Simulation summary

* AlB<sub>2</sub>N<sub>3</sub> (Cmc2<sub>1</sub>, #36), at a pressure of 12 GPa: r2SCAN meta-GGA volume 7 Å³ per atom
* HgSn<sub>3</sub>S<sub>2</sub>Te<sub>2</sub> (Cm, #8): HSE06 hybrid DFT volume 31 Å³ per atom
* sodium silver carbide NaAgC<sub>2</sub> (P4/mmm, #123): GGA-PBEsol static k value 6
* CaSiF₆ (calcium hexafluorosilicate) (Fm-3m): r2SCAN-L volume 15 Å³ per atom
* Gd3GaC (Pm-3m): PBEsol+U density of states within about 0.2 eV of the Fermi energy 0.587 states/eV per atom, spin polarisation near the Fermi level -26.46 %, highest spin magnetic moment among all atomic sites 6.913 Bohr magnetons
* yttrium zinc phosphide YZn<sub>3</sub>P<sub>3</sub> (P6<sub>3</sub>/mmc, #194): r2SCAN meta-GGA E<sub>form</sub> -0.8 eV per atom
* sodium silver selenide NaAgSe (Cmme, #67), constrained to the NaAgS lattice: DD-RSH-CAM computed minimum direct energy gap 3.842 eV
* Si<sub>4</sub>Ge<sub>3</sub>Sn (Cm, #8), -3% isotropic strain within the (001) plane: HSE06 hybrid DFT (remark: doubtful) computed minimum direct energy gap 0.735 eV
* aluminum niobium oxide AlNbO<sub>4</sub> (Pnc2, #30), +2.4% strain applied along the [100] axis: HSE06 hybrid DFT (remark: without LO-TO splitting) highest optical phonon frequency at Γ 889 cm⁻¹
* zinc rhodium fluoride ZnRhF<sub>6</sub> (R-3, #148): r2SCAN meta-GGA a-axis lattice constant 4.979 Å, cell length c 13.66 Å, D<sub>calc</sub> 4.795 g/cc, average nearest-neighbor distance 1.931 Å
* ZnGa<sub>2</sub>GeN<sub>4</sub> (Pmm2, #25), constrained to the ZnGa<sub>2</sub>SnN<sub>4</sub> lattice: HSE12 computed energy gap 1.8 eV [expt.: unstrained ZnGa2GeN4 (alloy, P63mc): band gap = 3.02 eV]
* Ca<sub>4</sub>MgTe<sub>2</sub>S<sub>3</sub> (Imm2, #44): HSE06 hybrid DFT volume 26 Å³ per atom